Calculated properties

Task: estimate the PBE+D3(BJ) result for a 2D slab of O1 Sn1 in Pmn21, no. 31 (N = 4 layers).
Answer: calculated band gap 1.54 eV
In experiments on O1 Sn1 (P4/nmm), the optical gap is 4.2 eV (nanostructure, 1 layer, electron energy-loss onset).